Calculated properties

Task: estimate the r²SCAN result for Mg₂CdZnO₄ [Pmn2₁].
Answer: atomic volume 13 A^3/atom

Q: What does r²SCAN give for Cs3Tl(SO4)2 [P-3m1]?
A: The atomic volume is 20 A^3/atom.

Task: estimate the r²SCAN result for Si₂Se [Cmcm].
Answer: atomic volume 24 A^3/atom

Task: estimate the r²SCANh result for ordered Cd₀.₂₅Zn₀.₇₅S [Pmn2₁].
Answer: atomic volume 21 A^3/atom

Task: estimate the r²SCAN+rVV10 result for Ba₈AuBi₅ [I4̄].
Answer: atomic volume 42 A^3/atom

Task: estimate the r²SCAN result for zinc orthotellurate [C2/c].
Answer: atomic volume 11 A^3/atom
Experiment gives it a volume of 11.32 Å³/atom (293 K, diffraction).

Q: What does r²SCAN+rVV10 give for SbTe₂Se₆ [C2/m]?
A: The atomic volume is 27 A^3/atom.

Task: estimate the r²SCAN+rVV10 result for HfBeSi [P6₃/mmc].
Answer: atomic volume 14 A^3/atom

Task: estimate the r²SCAN result for Sc₂GeP [I4₁/amd].
Answer: atomic volume 20 A^3/atom

Q: What does r²SCAN give for Sc₁₁Ru₄ [Fm3̄m]?
A: The atomic volume is 20 A^3/atom.

Task: estimate the r²SCAN result for KCuHfS₃ [Cmcm].
Answer: atomic volume 21 A^3/atom

Q: What does r²SCAN give for Ca2Ir3O8 [C2/m] (no spin)?
A: The atomic volume is 13 A^3/atom.